Computed values

When Sc2In (space group P63/mmc) is calculated with r2SCAN, the theoretical density is 4.92 g/cm3, the energy above the lowest-energy combination of other phases is -31 meV atom⁻¹, the energy of cohesion is 3.96 eV per atom and the Fermi-level density of states is 0.88 per eV per atom.

When the manganese aluminum germanide MnAl$_2$Ge$_2$ (space group P$\bar{3}$m1) is calculated with r2SCAN, the shear modulus μ is 33 GPa and the Young modulus is 86 GPa.

We ran r2SCAN on Sc$_3$Co$_2$Al intermetallic (space group Fd$\bar{3}$m) and found that its bulk modulus B is 78 GPa.

When the calcium tantalum tungsten carbide CaTaWC (space group Cmcm) is calculated with r2SCAN (remark: the magnetic order is undecided), the maximum local magnetic moment is 0.07 Bohr magnetons, the J$_s$ is 0.01 T and the absolute spin polarisation at the Fermi level is 5 %.

We ran r2SCAN+U on NiMnO3 (space group Pnnm) and found that its maximum altermagnetic spin splitting is 0.29 eV, its mean altermagnetic band splitting is 0.045 eV and its energy gain of the most stable altermagnetic configuration over the lowest non-altermagnetic one is 2.5 meV per magnetic atom.

We ran r2SCAN on the silver nickel palladium selenide AgNiPd$_3$Se$_4$ (space group P2$_1$) and found that its shear modulus μ is 27 GPa and its Young modulus is 74 GPa.

When La2MoO6 (space group P-3) is calculated with r2SCAN, at 300 K with vibrations, the V(300 K) from r2SCAN with phonon contributions is 12.83 Å^3/atom. In experiments on La2MoO6 (I-42m), the volume is 14.85 Å³/atom (diffraction).

When the manganese germanide MnGe$_2$ (space group I4/mcm) is calculated with r2SCAN, the theoretical density is 7.29 g/cm3, the energy above the lowest-energy combination of other phases is 172 meV atom⁻¹, the energy of cohesion is 3.59 eV per atom and the Fermi-level density of states is 0.46 per eV per atom.

When a (001) slab of chromium germanide Cr$_3$Ge (space group P4/mmm) is calculated with r2SCAN, the E$_{surf}$ is 1.53 J/m2.

When the tungsten beryllium boride WBeB (space group P$\bar{6}$m2) is calculated with r2SCAN, the shear modulus μ is 225 GPa and the Young modulus is 534 GPa.

When CsRb$_2$AuPb$_2$Sn$_2$ (space group Pmmn) is calculated with r2SCAN+rVV10, the cell volume per atom is 39.9 Å^3/atom.

When NiP$_2$Se$_7$ (space group C2/m) is calculated with r2SCAN+rVV10, the cell volume per atom is 24.8 Å^3/atom.

When BeAlAsTe (space group Pmn2$_1$) is calculated with r2SCAN+rVV10, the theoretical density is 4.39 g/cm3, the energy above the lowest-energy combination of other phases is 9 meV atom⁻¹ and the energy of cohesion is 3.82 eV per atom.

When Nb$_3$Mn intermetallic (space group Cmmm) is calculated with r2SCAN (remark: the magnetic order is undecided), the maximum local magnetic moment is 3.29 Bohr magnetons, the J$_s$ is 0.03 T, the absolute spin polarisation at the Fermi level is 2 % and the energy of the lowest non-ferromagnetic order relative to the ferromagnetic state is -23 meV per magnetic atom.

When the scandium hafnium hydride Sc$_3$HfH$_8$ (space group R$\bar{3}$m) is calculated with r2SCAN, the theoretical density is 5.01 g/cm3, the energy above the lowest-energy combination of other phases is 8 meV atom⁻¹, the energy of cohesion is 3.80 eV per atom and the Fermi-level density of states is 0.21 per eV per atom.

We ran r2SCAN on a (01$\bar{1}$1) slab of silver scandium sulfide AgScS$_2$ (space group P3m1) and found that its E$_{surf}$ is 0.41 J/m2.

When the thallium cadmium telluride Tl$_2$Cd$_3$Te$_4$ (space group Ibam) is calculated with r2SCAN+rVV10 (remark: the crystal is unstable), the ΔE for Cd(s) release is -0.31 eV per Cd atom.

We ran r2SCAN+rVV10 on BiSi$_2$O$_4$ (space group R32) and found that its ΔH$_f$ is -2.54 eV per atom.

We ran r2SCAN+rVV10 on the copper aluminum tin oxide CuAlSn$_2$O$_6$ (space group C2/m) and found that its ΔH$_f$ is -2.05 eV per atom.

We ran r2SCAN+rVV10 on MoPNSe3 (space group C2/m) and found that its theoretical lowest direct bandgap is 0.82 eV.

When SrFeAsO (space group P4/nmm) is calculated with r2SCAN, the cell volume per atom is 20.7 Å^3/atom.

We ran r2SCAN+rVV10 on the barium gallium carbide BaGa$_4$C$_5$ (space group P2$_1$/m) and found that its energy above the lowest-energy combination of other phases is 56 meV atom⁻¹, its energy of cohesion is 5.50 eV per atom and its Fermi-level density of states is 0.18 per eV per atom.

When a (100) slab of SrNi$_5$ intermetallic (space group Pnma) is calculated with r2SCAN, the E$_{surf}$ is 1.21 J/m2.

We ran r2SCAN+rVV10 on Ag$_2$CuO(SeO$_3$) (space group Pc) and found that its cell volume per atom is 13.5 Å^3/atom.